Computed values

- MnNi5Fe2 (I4/mmm), -1% biaxial strain in the (001) plane: PBEsol V/N 10.7 Å³/atom
- Na2SrSe2 (P-3m1): PBEsol V/N 27.3 Å³/atom
- Ni3Ga (I4/mmm), -1.5% axial strain in the [110] direction: HISS V/N 10.9 Å³/atom
- Y8Se3 (R-3m): SevenNet-0 (machine-learned potential) V/N 28.6 Å³/atom
- Pt2Cu3Au3 (P2/m): EAM (force field) V/N 14.5 Å³/atom
- Pt4SnS6Se4 (P3m1), at 0.5 gigapascals: r²SCAN+rVV10 V/N 20.2 Å³/atom
- CrAg3 (I4/mmm): HSE06 V/N 17.6 Å³/atom
- Sc2Pd4ZnIn (R-3m), under biaxial strain of -0.75% in the (11-20) plane: PBEsol V/N 16.1 Å³/atom
- cadmium selenide (CdSe) (P63/mmc), C2/m before relaxation: LDA V/N 26.3 Å³/atom [measured: CdSe (P63mc): volume 28.05 Å³/atom (diffraction)]
- Pt2B (Pnnm), at 8 gigapascals: PET-OMat-S (machine-learned potential) V/N 12.9 Å³/atom
- BiMoN3 (Ama2), +1% uniaxial strain along [100]: HSE06 V/N 15.5 Å³/atom
- W2P3 (C2/m): PET-OMAD-S (machine-learned potential) V/N 15.2 Å³/atom
- Ir2Co7Ni (P3m1), at 20 gigapascals: SevenNet-l3i5 (machine-learned potential) V/N 11.0 Å³/atom
- Co7Ni2Cu (P3m1), at 4 GPa: EAM (force field) V/N 10.9 Å³/atom
- BaMgAg2V2O8 (P-3), -0.8% axial strain in the [0001] direction: r2SCAN V/N 13.5 Å³/atom
- FeIn4 (Im-3m), spins parallel: PBEsol V/N 22.5 Å³/atom
- Ga2SeS (Cm), -3% uniaxial strain along [100]: PET-OMat-S+D3(BJ) (machine-learned potential) (remark: doubtful: it relaxed to a cell whose proportions differ from the given one's by over 8%) V/N 23.3 Å³/atom
- Hf4S (Pm-3m): PBEsol V/N 21.2 Å³/atom
- ordered AlP0.5Sb0.5 (P3m1): PBEsol V/N 24.5 Å³/atom
- strontium trisulfide (SrS3) (Aea2), under biaxial strain of +1.2% in the (001) plane: HSE06 V/N 25.7 Å³/atom
- Be8HfSc3 (Fmmm): r²SCAN+SOC V/N 13.6 Å³/atom
- YWO4 (Cmmm), +3% biaxial strain in the (010) plane: SevenNet-l3i5 (machine-learned potential) V/N 14.3 Å³/atom
- vanadium digermanide (VGe2) (P6222): r²SCAN+D3(BJ)-ATM V/N 14.2 Å³/atom
- C26H12F2N2O4 (P21/c), at 2 gigapascals: rVV10 V/N 9.1 Å³/atom [measured: C26H12F2N2O4 (P21/c) at ambient pressure: volume 10.64 Å³/atom (295 K, diffraction)]
- Zn3Se2Te (I-4m2), +2% axial strain in the [100] direction: r2SCAN V/N 24.8 Å³/atom
- ordered Sr0.25Ca0.75Cu (P3m1), -1% axial strain in the [1-100] direction: PBEsol V/N 26.5 Å³/atom
- LuAlH6 (R-3m), at 4 gigapascals: optPBE-vdW V/N 7.8 Å³/atom
- In8Al2P8BiSb (Pm), under biaxial strain of -1% in the (010) plane: r2SCAN V/N 26.3 Å³/atom
- C29H23OP (Cc): PET-OMAD-S+D3(BJ) (machine-learned potential) (remark: doubtful: the cell isn't fully relaxed) V/N 9.7 Å³/atom [measured: volume 10.57 Å³/atom (273 K, diffraction)]
- Tl2TeO4 (I4/mmm): SevenNet-0 (machine-learned potential) (remark: doubtful: it relaxed to a cell whose proportions differ from the given one's by over 8%) V/N 18.0 Å³/atom
- CsMnVF6 (P312): SevenNet-0 (machine-learned potential) V/N 19.9 Å³/atom
- Li2CdSiS2Se2 (Fmm2): HSE06 V/N 22.2 Å³/atom